With r²SCAN+rVV10, we obtain for lithium arsenide (Li3As) (#191) a V/N of 21 Å^3/atom. When Li3As (P63/mmc) is measured, the volume is 16.27 Å³/atom (diffraction).
With PBE+D3, we obtain for rhombohedral Sb (R-3m) (-2% biaxial strain in the (0001) plane) (remark: without LO-TO splitting) an ω_max(Γ) of 147 cm-1. In experiments on unstrained Sb (R-3m), the highest zone-centre phonon is 150.8 cm⁻¹ (single crystal, 290 K, femtosecond pump-probe reflectivity).
Calculations on ordered SnS0.2Se0.8 (#166) (+0.5% biaxial strain in the (0001) plane) with DFT (PBEsol) yield a V/N of 26 Å^3/atom.
Calculations on HfSi (Pm-3m) with DFT (r2SCAN) (remark: doubtful: it includes the strain energy of another functional's geometry) yield a ΔE_f of -0.2 eV atom⁻¹. In experiments on HfSi (Pnma), the formation enthalpy is -0.737 eV/atom (298 K).
With DFT (PBE), we obtain for AgSc2KS4 (#10) (on the lattice of KSc2AgSe4) a calculated smallest valence-to-conduction band gap at the same k-point of 1.679 eV.
With WC, we obtain for Na2Ba2CS (#187) (remark: doubtful: it includes the strain energy of another functional's geometry) a ΔE_f of -0.1 eV atom⁻¹.
Calculations on LiFeO2 (P63mc) (+0.75% biaxial strain in the (0001) plane) with DFT (PBE) (remark: not the ground state) yield a length of lattice vector a of 2.962 Å, a cell length c of 10.01 Å, a density ρ of 4.138 g cm⁻³, a mean nearest-neighbour distance of 2.072 Å, a shortest Fe–X distance (X in the first shell) of 2.055 Å and a maximum distance from Fe to its first-shell neighbors of 2.067 Å. In the lab, unstrained LiFeO2 (cubic, Fm-3m) shows a density of 4.368 g/cm³ (single crystal).
Calculations on CrMnB7C (#6) with DFT (PBEsol) yield a magnetic moment per atom of 0.0 Bohr magnetons per atom.
Calculations on boron subphosphide (B6P) (#166) (+1% uniaxial strain along [0001], other dimensions held) with DFT (PBE) yield a calculated band gap of 2.5 eV. As measured, unstrained B6P (R-3m) has a band gap of 3.3 eV (300 K, indirect).
With DFT (r2SCAN), we obtain for rubidium hexafluoroplatinate(IV) (Rb2PtF6) (#164) a ΔE_f of -2.4 eV atom⁻¹.
With DFT (LDA), we obtain for SnNiCuAu (#31) a DOS within ~0.2 eV of E_F of 0.406 states/eV per atom.
With MACE-MPA-0 (machine-learned potential), we obtain for NiCoLa2S6 (#148) a ΔE_f of -1.2 eV atom⁻¹.